InGaAs2 [P3m1], 2 + 2 superlattice by r²SCAN → Hill-averaged shear modulus GH 34.77 GPa, VRH Young's modulus 88.31 GPa, ν_VRH 0.270, theoretical Vickers hardness (Hv, empirical model) 5.250 GPa, longitudinal wave velocity of the polycrystalline aggregate 4.513 km s⁻¹, polycrystalline transverse sound velocity 2.533 km s⁻¹
Al₂NbTi [P4/mmm], 3/3 superlattice by PET-OMat-S (machine-learned potential) → Hill-averaged shear modulus GH 51.53 GPa, VRH Young's modulus 136.1 GPa, single-crystal elastic constant C11 242.8 GPa, single-crystal elastic constant C12 49.63 GPa, single-crystal elastic constant C13 98.78 GPa, single-crystal elastic constant C33 160.6 GPa
Ca2HfTiSb4 [P2/m], 1 + 1 superlattice by PET-OMat-S (machine-learned potential) → Hill-averaged shear modulus GH 25.45 GPa, VRH Young's modulus 66.02 GPa, ν_VRH 0.297, longitudinal wave velocity of the polycrystalline aggregate 3.826 km s⁻¹, polycrystalline transverse sound velocity 2.056 km s⁻¹, Debye temperature from elastic wave velocities 226.8 K
ordered IrSn₀.₅Ge₀.₅ [P-6m2], 1/1 superlattice by PET-OMat-S (machine-learned potential) → Hill-averaged shear modulus GH 55.12 GPa, VRH Young's modulus 148.6 GPa, maximum phonon frequency at Γ (simulation cell) 183.5 cm^-1, ν_VRH 0.348, longitudinal wave velocity of the polycrystalline aggregate 4.257 km s⁻¹, polycrystalline transverse sound velocity 2.056 km s⁻¹
Ge₂Ni₂Ti [I4/mmm] by MACE-MPA-0 (machine-learned potential) → Hill-averaged shear modulus GH 58.03 GPa, VRH Young's modulus 156.2 GPa, single-crystal elastic constant C11 207.3 GPa, single-crystal elastic constant C12 153.3 GPa, single-crystal elastic constant C13 133.2 GPa, single-crystal elastic constant C33 273.7 GPa
BaSrMg2Si2 [P4mm] by PET-OMAD-S (machine-learned potential) → Hill-averaged shear modulus GH 27.54 GPa, VRH Young's modulus 66.55 GPa, single-crystal elastic constant C11 87.17 GPa, single-crystal elastic constant C12 9.42 GPa, single-crystal elastic constant C13 22.05 GPa, single-crystal elastic constant C33 62.03 GPa
Ag₅Au₅Pt₂ [Pmma], 2/2 superlattice by EAM (force field) → Hill-averaged shear modulus GH 34.06 GPa, VRH Young's modulus 94.39 GPa, ν_VRH 0.386, longitudinal wave velocity of the polycrystalline aggregate 3.373 km s⁻¹, polycrystalline transverse sound velocity 1.456 km s⁻¹, Debye temperature from elastic wave velocities 192.4 K
NbIrCo2 [Ama2] by SevenNet-0 (machine-learned potential) → Hill-averaged shear modulus GH 50.10 GPa, VRH Young's modulus 139.6 GPa, maximum phonon frequency at Γ (simulation cell) 202.3 cm^-1, ν_VRH 0.393, longitudinal wave velocity of the polycrystalline aggregate 4.736 km s⁻¹, polycrystalline transverse sound velocity 1.990 km s⁻¹
Mn2Fe4SnSi [P4/mmm], 1 + 1 superlattice by PET-OMat-S (machine-learned potential) → Hill-averaged shear modulus GH 83.90 GPa, VRH Young's modulus 216.0 GPa, ν_VRH 0.287, longitudinal wave velocity of the polycrystalline aggregate 5.847 km s⁻¹, polycrystalline transverse sound velocity 3.195 km s⁻¹, Debye temperature from elastic wave velocities 461.8 K
Sc2AlGaN4 [Pm], 1 + 1 superlattice by GGA-PBEsol → Hill-averaged shear modulus GH 47.73 GPa, VRH Young's modulus 129.4 GPa, maximum phonon frequency at Γ (simulation cell) 704.0 cm^-1, median optical transition energy 6.129 eV, ν_VRH 0.355, longitudinal wave velocity of the polycrystalline aggregate 7.218 km s⁻¹
LaNi₂Pb [Pmma] by PET-OMat-S (machine-learned potential) → Hill-averaged shear modulus GH 21.64 GPa, VRH Young's modulus 58.72 GPa, maximum phonon frequency at Γ (simulation cell) 233.1 cm^-1, ν_VRH 0.357, longitudinal wave velocity of the polycrystalline aggregate 3.220 km s⁻¹, polycrystalline transverse sound velocity 1.520 km s⁻¹
LaAlTeSe [Pm], 1 + 1 superlattice by PET-OMAD-S (machine-learned potential) → Hill-averaged shear modulus GH 24.68 GPa, VRH Young's modulus 64.09 GPa, maximum phonon frequency at Γ (simulation cell) 270.2 cm^-1, ν_VRH 0.298, longitudinal wave velocity of the polycrystalline aggregate 3.853 km s⁻¹, polycrystalline transverse sound velocity 2.065 km s⁻¹
Fe₂GaTi [P4/mmm] by PET-OMat-S (machine-learned potential) → Hill-averaged shear modulus GH 83.43 GPa, VRH Young's modulus 210.8 GPa, single-crystal elastic constant C11 234.2 GPa, single-crystal elastic constant C12 88.89 GPa, single-crystal elastic constant C13 103.7 GPa, single-crystal elastic constant C33 283.3 GPa
Bi₂OYb₄ [I4/mmm] by SevenNet-l3i5 (machine-learned potential) → Hill-averaged shear modulus GH 23.20 GPa, VRH Young's modulus 60.73 GPa, single-crystal elastic constant C11 94.62 GPa, single-crystal elastic constant C12 37.62 GPa, single-crystal elastic constant C13 30.49 GPa, single-crystal elastic constant C33 90.82 GPa
Fe4RbKSe4 [P4/nmm], 2 + 2 superlattice by PET-OMat-S (machine-learned potential) → Hill-averaged shear modulus GH 18.30 GPa, VRH Young's modulus 42.90 GPa, ν_VRH 0.172, longitudinal wave velocity of the polycrystalline aggregate 3.009 km s⁻¹, polycrystalline transverse sound velocity 1.893 km s⁻¹, Debye temperature from elastic wave velocities 222.8 K
3R-Se₂W by r²SCAN+rVV10 → Hill-averaged shear modulus GH 35.83 GPa, VRH Young's modulus 87.18 GPa, single-crystal elastic constant C11 203.2 GPa, single-crystal elastic constant C12 43.07 GPa, single-crystal elastic constant C13 13.23 GPa, single-crystal elastic constant C33 43.64 GPa [experiment: Se2W (P63/mmc): Young's modulus = 258.6 GPa (monolayer)]
CoNiRh₆ [P4/mmm], 1/1 superlattice by MACE-MPA-0 (machine-learned potential) → Hill-averaged shear modulus GH 128.4 GPa, VRH Young's modulus 329.3 GPa, ν_VRH 0.282, longitudinal wave velocity of the polycrystalline aggregate 6.140 km s⁻¹, polycrystalline transverse sound velocity 3.383 km s⁻¹, Debye temperature from elastic wave velocities 470.3 K
Mo2CoPt [I4/mmm] by EAM (force field) → Hill-averaged shear modulus GH 40.75 GPa, VRH Young's modulus 113.0 GPa, single-crystal elastic constant C11 177.9 GPa, single-crystal elastic constant C12 158.4 GPa, single-crystal elastic constant C13 158.4 GPa, single-crystal elastic constant C33 199.1 GPa
ZrTiNi4 [Cmmm] by MACE-MPA-0 (machine-learned potential) → Hill-averaged shear modulus GH 39.08 GPa, VRH Young's modulus 107.1 GPa, ν_VRH 0.370, longitudinal wave velocity of the polycrystalline aggregate 4.992 km s⁻¹, polycrystalline transverse sound velocity 2.269 km s⁻¹, Debye temperature from elastic wave velocities 318.8 K
CsNaZn2As2 [P4mm] by PET-OMat-S (machine-learned potential) → Hill-averaged shear modulus GH 11.96 GPa, VRH Young's modulus 30.66 GPa, single-crystal elastic constant C11 62.69 GPa, single-crystal elastic constant C12 14.62 GPa, single-crystal elastic constant C13 10.37 GPa, single-crystal elastic constant C33 29.22 GPa
Ga₂Pt₂Rh [Cmmm] by PET-OMat-S (machine-learned potential) → Hill-averaged shear modulus GH 31.81 GPa, VRH Young's modulus 89.80 GPa, maximum phonon frequency at Γ (simulation cell) 222.3 cm^-1, ν_VRH 0.411, longitudinal wave velocity of the polycrystalline aggregate 3.918 km s⁻¹, polycrystalline transverse sound velocity 1.520 km s⁻¹
ordered Hf₁.₅Ti₁.₅Au [Pmma], 2/2 superlattice by PET-OMat-S (machine-learned potential) → Hill-averaged shear modulus GH 50.86 GPa, VRH Young's modulus 133.3 GPa, ν_VRH 0.310, longitudinal wave velocity of the polycrystalline aggregate 3.981 km s⁻¹, polycrystalline transverse sound velocity 2.087 km s⁻¹, Debye temperature from elastic wave velocities 260.1 K
AgAlGaHgO₄ [P3m1], 1/1 superlattice by SevenNet-l3i5 (machine-learned potential) → Hill-averaged shear modulus GH 41.42 GPa, VRH Young's modulus 112.2 GPa, maximum phonon frequency at Γ (simulation cell) 657.6 cm^-1, ν_VRH 0.355
rock-salt InAs [Fm-3m] by MACE-MPA-0 (machine-learned potential) → Hill-averaged shear modulus GH 26.88 GPa, VRH Young's modulus 70.64 GPa, single-crystal elastic constant C11 123.1 GPa, single-crystal elastic constant C12 33.35 GPa, single-crystal elastic constant C44 18.82 GPa, ν_VRH 0.314 [experiment: InAs (F-43m): shear modulus = 29.5 GPa (isotropic average of measured elastic constants), Young's modulus = 76 GPa (polycrystal), Poisson's ratio = 0.282 (isotropic average of measured elastic constants)]